- TaCdI4 in C2/m: r2SCAN+D3(BJ) lattice constant a 14.85 Å, lattice constant b 3.855 Å, lattice constant c 7.936 Å, β of the conventional cell 116.4 °
- MgZn<sub>2</sub>S<sub>3</sub> in P31m, #157: OFR2 volume 20 Å³/atom
- Ti4SnGeAs2Te4 in I-42m: rVV10 (remark: doubtful: the cell and its end members may not have kept one structure) energy of mixing from Ti2GeAsTe2 and Ti2SnAsTe2 in the P-4m2 structure 20.22 meV/atom
- MnRh<sub>2</sub>Ti in Fm-3m, #225, in the unit cell of MnRh<sub>2</sub>Ga: DFT-r2SCAN density of states within about 0.2 eV of the Fermi level 0.300 states/eV per atom, spin polarisation near the Fermi level 9.42 %, largest spin moment on one atom 3.998 μB
- Ge<sub>4</sub>Si in C2/m, #12: DFT (LDA) energy of formation 0.0 eV/atom
- Ga<sub>2</sub>AlPSb<sub>2</sub> in P3m1, #156: DFT-r2SCAN lattice constant a 4.192 Å, lattice constant c 10.30 Å, density 4.670 g/cm³, mean distance to the nearest neighbour 2.510 Å
- Ca<sub>2</sub>AgO<sub>6</sub>I in R3, #146, ε_[1-100] = +3%, uniaxial: DFT-r2SCAN (remark: doubtful: this method may have relaxed the cell to another structure than the given one) volume 14 Å³/atom
- 10H-silicon carbide in P3m1, #156, ε_[0001] = +1%, uniaxial: DFT-r2SCAN volume 10 Å³/atom; vs measured: unstrained SiC (P3m1): volume = 10.34 Å³/atom (diffraction)
- Y<sub>6</sub>BiO<sub>12</sub> in R-3, #148, ε_[0001] = -0.8%, uniaxial: MACE-MPA-0 (machine-learned potential) (remark: without LO-TO splitting) top optical phonon 607 cm-1
- ZrMn<sub>2</sub>As<sub>2</sub> in I4/mmm, #139: MACE-MPA-0 (machine-learned potential) (remark: doubtful: it relaxed to a cell whose proportions differ from the given one's by over 8%) shear modulus (Hill average) 41.64 GPa, Young's modulus (Hill average) 113.4 GPa, elastic constant C11 177.1 GPa, elastic constant C12 121.5 GPa, elastic constant C13 118.3 GPa, elastic constant C33 158.6 GPa
- Ta2MoPt in Fm-3m: DFT-r2SCAN density of states within about 0.2 eV of the Fermi level 0.976 states/eV per atom, mean Fermi velocity 3.898 10⁵ m/s
- Be<sub>2</sub>Hg<sub>2</sub>STe<sub>3</sub> in Pmm2, #25: vdW-DF2 lowest optical phonon at the zone centre (negative if imaginary) -106.1 cm⁻¹
- Zr<sub>2</sub>Co<sub>2</sub>Sn in Cmmm, #65: DFT-r2SCAN volume 17 Å³/atom
- Ti<sub>2</sub>CS in R3m, #160: DFT-r2SCAN calculated band gap 0.0 eV; vs measured: Ti2CS (MAX phase, P63/mmc): band gap = 0 eV (a metal, no gap)
- BiSb3S4Br4 in P1: rVV10 volume 28 Å³/atom
- SrIrGa3 in I4mm: DFT-PBEsol density of states within about 0.2 eV of the Fermi level 0.498 states/eV per atom, shear modulus (Hill average) 29.08 GPa, Young's modulus (Hill average) 77.39 GPa, elastic constant C11 111.4 GPa, elastic constant C12 38.55 GPa, elastic constant C13 68.12 GPa